Calculated properties

We ran DFT-r2SCAN on the (010) surface of AgAlO2 (Pna21) (3.4 Å film) and found that its theoretical lowest direct band-gap energy E_dir is 1.936 eV. We ran DFT-PBE on a (11-20)-oriented surface of rhombohedral Cd5S2SeTe2 (R3m, no. 160) (4.3 Å film) and found that its theoretical lowest direct band-gap energy E_dir is 2.124 eV. We ran DFT-PBEsol on the (100) surface of HPbOBr (Pnma) (3.6 Å film) and found that its theoretical lowest direct band-gap energy E_dir is 2.859 eV. When a (001)-oriented surface of monoclinic Si (elemental silicon) (C2/m, no. 12) (11.1 Å film, hydrogen-capped) is calculated with DFT-r2SCAN, the theoretical lowest direct band-gap energy E_dir is 1.567 eV. In experiments on bulk Si (Fd-3m), the smallest direct gap is 3.5 eV (approximate value). When the (11-20) surface of ZnSiN2 (P3m1) (4.6 Å film) is calculated with DFT-PBE, the theoretical lowest direct band-gap energy E_dir is 1.121 eV. We ran HSE06@PBE on β-gallia (C2/m, no. 12) and found that its theoretical lowest direct band-gap energy E_dir is 4.291 eV. As measured, Ga2O3 (C2/m) has a smallest direct gap of 4.9 eV (β, ARPES). We ran DFT-r2SCAN on a (100)-oriented surface of tetragonal HfO2 (hafnium dioxide) (P42/nmc, no. 137) (7.2 Å film) and found that its theoretical lowest direct band-gap energy E_dir is 4.270 eV. Experiment gives bulk HfO2 (monoclinic, P21/c) a smallest direct gap of 5.61 eV (powder, 300 K, diffuse reflectance). We ran rSCAN on a (11-20)-oriented surface of rhombohedral CaPbS2 (R-3m, no. 166) (8.1 Å film) and found that its theoretical lowest direct band-gap energy E_dir is 2.208 eV.